DFT results

## K2CaTa2O7 (I4/mmm)
HSE06 results
formation enthalpy: -2.8 eV/atom

## MoRuIrO<sub>6</sub> (P3m1)
HSE06 results
remark: doubtful: it includes the strain energy of another functional's geometry
formation enthalpy: -1.0 eV/atom

## MoCo<sub>3</sub>Si<sub>5</sub> (P3m1)
AM05 results
remark: doubtful: it includes the strain energy of another functional's geometry
formation enthalpy: -0.5 eV/atom

## NbNi<sub>3</sub> (R-3m)
SevenNet-0 (machine-learned potential) results
formation enthalpy: -0.3 eV/atom
observed: NbNi3 (Pmmn): formation enthalpy -0.33 eV per atom (give or take 0.049, by calorimetry)

## Mg<sub>4</sub>Au<sub>3</sub>Ga (R-3m)
SevenNet-l3i5 (machine-learned potential) results
formation enthalpy: -0.5 eV/atom

## Ba<sub>2</sub>HfZrSb<sub>4</sub> (P2/m)
HSE06 results
remark: doubtful: it includes the strain energy of another functional's geometry
formation enthalpy: -0.9 eV/atom

## KP6 (Pm-3m)
LDA results
formation enthalpy: 0.5 eV/atom

## Ta2NbW2V4 (C2/m)
r2SCAN results
formation enthalpy: 0.0 eV/atom

## Cu<sub>2</sub>SnSeS<sub>2</sub> (Cc)
AM05 results
remark: doubtful: it includes the strain energy of another functional's geometry
formation enthalpy: -0.3 eV/atom

## Mg<sub>4</sub>Pd<sub>3</sub>Cd (R-3m)
PET-MAD-S 1.6 (machine-learned potential) results
formation enthalpy: -0.6 eV/atom

## hexagonal CsNiF<sub>3</sub>, spin-polarized, FM
HSE06 results
remark: doubtful: it includes the strain energy of another functional's geometry
formation enthalpy: -2.7 eV/atom

## Pt3Ni4 (R3)
PBEsol results
formation enthalpy: 0.0 eV/atom

## RbAgHgSe<sub>2</sub> (I-4m2)
HSE06 results
formation enthalpy: -0.6 eV/atom

## Ni<sub>2</sub>Cu<sub>2</sub>InBi (P-6m2)
PET-OMat-S (machine-learned potential) results
formation enthalpy: 0.1 eV/atom

## ordered Cd<sub>0.8</sub>Zn<sub>0.2</sub>O (R3m)
PBEsol+D3 results
formation enthalpy: -1.2 eV/atom

## CsRbLi2Te2 (P4mm)
PBEsol results
formation enthalpy: -1.1 eV/atom

## Fe6CoPt2Mn (P4mm)
r2SCAN results
remark: doubtful: it includes the strain energy of another functional's geometry
formation enthalpy: -0.1 eV/atom

## PdSnF<sub>6</sub> (R-3m)
N12 results
formation enthalpy: -1.7 eV/atom

## Bi<sub>2</sub>PS (R-3m)
LDA results
remark: doubtful: it includes the strain energy of another functional's geometry
formation enthalpy: -0.1 eV/atom

## ordered GaAs<sub>0.5</sub>Sb<sub>0.5</sub> (Aem2)
SevenNet-0 (machine-learned potential) results
formation enthalpy: -0.2 eV/atom

## Ta<sub>3</sub>CrAl<sub>2</sub>C<sub>2</sub> (P3m1)
AM05 results
remark: doubtful: it includes the strain energy of another functional's geometry
formation enthalpy: -0.4 eV/atom

## Ga<sub>2</sub>Al<sub>2</sub>NSb<sub>3</sub> (P3m1)
r2SCAN results
formation enthalpy: 0.0 eV/atom

## BaSrAgAs (F-43m)
r2SCAN results
formation enthalpy: -0.8 eV/atom

## BiSeI (P2<sub>1</sub>/m)
SevenNet-l3i5+D3(BJ) (machine-learned potential) results
formation enthalpy: -0.6 eV/atom
observed: BiSeI (Pnma): formation enthalpy -27.2 kcal/mol (vapour pressure measurement)

## Hf<sub>3</sub>Zr<sub>3</sub>NiSb<sub>2</sub> (P-62m)
PBEsol results
formation enthalpy: -0.6 eV/atom

## W<sub>2</sub>CrTe<sub>4</sub>Se<sub>2</sub> (P3m1), spin-polarized, FM
r²SCAN+rVV10 results
formation enthalpy: -0.2 eV/atom

## In4GaPAs4 (Imm2)
TPSS results
remark: doubtful: it includes the strain energy of another functional's geometry
formation enthalpy: -0.2 eV/atom

## AuCoS<sub>2</sub> (P2/c)
LDA results
remark: doubtful: it includes the strain energy of another functional's geometry
formation enthalpy: -0.5 eV/atom

## Cu<sub>2</sub>CdSnSe<sub>4</sub> (C2)
r²SCAN+rVV10 results
remark: doubtful: it includes the strain energy of another functional's geometry
formation enthalpy: -0.3 eV/atom

## MgNiO2 (Pmmm)
r2SCAN results
remark: doubtful: it includes the strain energy of another functional's geometry
formation enthalpy: -2.1 eV/atom

## Cu<sub>8</sub>Sn<sub>3</sub> (C2/m)
HSE06 results
formation enthalpy: 0.0 eV/atom

## HfPtS<sub>4</sub> (P1)
rev-vdW-DF2 results
formation enthalpy: -1.0 eV/atom